Computed values

* hexagonal lanthanum sesquioxide (P-3m1), -1% uniaxial deformation along [11-20]: PBEsol (remark: without LO-TO splitting) highest Γ-point phonon frequency 440 cm⁻¹ [lab value: unstrained La2O3 (P-3m1): highest zone-centre phonon = 408 cm⁻¹ (single crystal, Raman spectroscopy)]
* A15 V3Sn: PET-OMAD-S (machine-learned potential) (remark: without LO-TO splitting) highest Γ-point phonon frequency 259 cm⁻¹
* Ga2PAs (P-4m2): PBEsol (remark: without LO-TO splitting) highest Γ-point phonon frequency 358 cm⁻¹
* alpha-rhombohedral elemental boron, under biaxial strain of -2.4% in the (10-10) plane: PBEsol (remark: without LO-TO splitting) highest Γ-point phonon frequency 1254 cm⁻¹
* Sc2InAlN4 (R-3m): PBEsol (remark: without LO-TO splitting) highest Γ-point phonon frequency 672 cm⁻¹
* 4H-Ge (P63/mmc): PBEsol (remark: without LO-TO splitting) highest Γ-point phonon frequency 283 cm⁻¹ [lab value: Ge (diamond, Fd-3m): highest zone-centre phonon = 300.7 cm⁻¹ (single crystal, 298 K, Raman scattering)]
* HfWMoC2 (R3m): PET-MAD-S 1.6 (machine-learned potential) (remark: without LO-TO splitting) highest Γ-point phonon frequency 571 cm⁻¹
* AlB2-type hafnium diboride (P6/mmm), under an applied pressure of 5 GPa: PBEsol (remark: without LO-TO splitting) highest Γ-point phonon frequency 841 cm⁻¹
* B1 zirconium(IV) carbide: MACE-MPA-0 (machine-learned potential) (remark: without LO-TO splitting) highest Γ-point phonon frequency 359 cm⁻¹ [lab value: zone-centre TO phonon = 13 THz (zone-centre optical mode, TO and LO not distinguished)]
* Rb2PtSi2 (P-3m1): PBEsol (remark: without LO-TO splitting) highest Γ-point phonon frequency 662 cm⁻¹
* beta′-MgAg: PBE (remark: without LO-TO splitting) highest Γ-point phonon frequency 195 cm⁻¹
* wurtzite BP (P63mc), at 16 GPa: PET-OMAD-S (machine-learned potential) (remark: without LO-TO splitting) highest Γ-point phonon frequency 863 cm⁻¹ [lab value: BP (zinc blende, F-43m) at ambient pressure: highest zone-centre phonon = 794 cm⁻¹ (300 K, Raman scattering)]